With GGA-PBEsol, we obtain for trigonal YScAlN3 (P3m1) (remark: doubtful: the gap is so narrow that the bands may be inverted) a hole mass (harmonic mean over directions) of 0.420 m_e.

Calculations on a two-dimensional (2D) nanosheet of monoclinic Hf2ZrS6 (C2/m) (2-layer-thick film) with PBE+D3(BJ) yield a hole mass (harmonic mean over directions) of 0.261 m_e.

With r²SCAN, we obtain for triclinic LiZnPTe3Se (P1) (remark: doubtful: the cells may differ in a second way, such as a distortion that only some of them made, so their differences needn't come from the stated change) a hole mass (harmonic mean over directions) of 0.338 m_e.

With GGA-PBEsol, we obtain for orthorhombic ordered In0.4Al0.6As (Imm2) a hole mass (harmonic mean over directions) of 0.147 m_e.

Calculations on a two-dimensional (2D) nanosheet of 4H-CdI2 (P63mc) (2-layer-thick film) with PBE+D3(BJ) yield a hole mass (harmonic mean over directions) of 0.642 m_e.

With GGA-PBEsol, we obtain for Cd4ZnS2Se3 (Imm2) a hole mass (harmonic mean over directions) of 0.213 m_e.

Calculations on rhombohedral Ti4PdPt3Sn3Si (R3m) with rSCAN yield a hole mass (harmonic mean over directions) of 0.742 m_e and an energy of mixing from Ti4PdPt3Sn4 and Ti4PdPt3Si4 in the P-43m structure of 15.54 meV/atom.

Calculations on monoclinic Li2N2SO5 (C2) with LDA (remark: doubtful) yield a hole mass (harmonic mean over directions) of 1.555 m_e.

With PBE+D3(BJ), we obtain for a two-dimensional (2D) nanosheet of beta-GaSe (P63/mmc) (3-layer-thick film) a hole mass (harmonic mean over directions) of 2.203 m_e.

Calculations on rhombohedral Sb2SSeTe (R3m) with LDA yield a hole mass (harmonic mean over directions) of 0.297 m_e.

With rSCAN, we obtain for K2PdBr3Cl (Amm2) (remark: doubtful) a hole mass (harmonic mean over directions) of 3.202 m_e.

Calculations on cubic Ti4Ni3PtSi4 (P-43m) with TASK yield a hole mass (harmonic mean over directions) of 0.762 m_e.

Calculations on monoclinic ordered Hf0.75Ti0.25S2 (P2/m) with PBE+D3(BJ) yield a hole mass (harmonic mean over directions) of 0.581 m_e.

Calculations on 3R-WS2 with revTPSS yield a hole mass (harmonic mean over directions) of 0.660 m_e. Measurements on WS2 (single layer, P63/mmc) find a hole mass of 0.4 m_e (monolayer, film, 110 K, ARPES).

With GGA-PBE, we obtain for K2MgZnF6 (Fm-3m) (remark: doubtful) a hole mass (harmonic mean over directions) of 4.726 m_e.

With GGA-PBEsol, we obtain for orthorhombic Tl2Ga2Te3Se (Fmm2) (remark: doubtful: the gap is so narrow that the bands may be inverted) a hole mass (harmonic mean over directions) of 0.353 m_e.

Calculations on tetragonal SrPbMgMoO6 (I-4) with GGA-PBEsol yield a hole mass (harmonic mean over directions) of 1.327 m_e and a highest zone-centre vibration of the computed cell of 793.1 cm⁻¹.

With rSCAN, we obtain for Sr4TeSe3 (Pm-3m) a hole mass (harmonic mean over directions) of 0.418 m_e.

With mBJ, we obtain for monoclinic SiGeAs2O (P21) a hole mass (harmonic mean over directions) of 0.602 m_e.

Calculations on rhombohedral NaLiTaNbS6 (R3) with GGA-PBE yield a hole mass (harmonic mean over directions) of 1.075 m_e.

Calculations on CaPbHf2O6 (I-42m) with LDA+U yield a hole mass (harmonic mean over directions) of 1.415 m_e.

Calculations on monoclinic SnPtS2Se2 (P2/m) with r2SCAN+rVV10 yield a hole mass (harmonic mean over directions) of 0.538 m_e.

With GLLB-SC, we obtain for monoclinic ordered WSe1.5S0.5 (Cm) a hole mass (harmonic mean over directions) of 0.792 m_e.

With GGA-PBEsol, we obtain for rhombohedral CdHgZn3S5 (R3m) a hole mass (harmonic mean over directions) of 0.385 m_e, a shear modulus (Hill average) of 24.61 GPa, a Young's modulus (Hill average) of 65.99 GPa, an elastic constant C11 of 99.45 GPa and an elastic constant C12 of 51.88 GPa.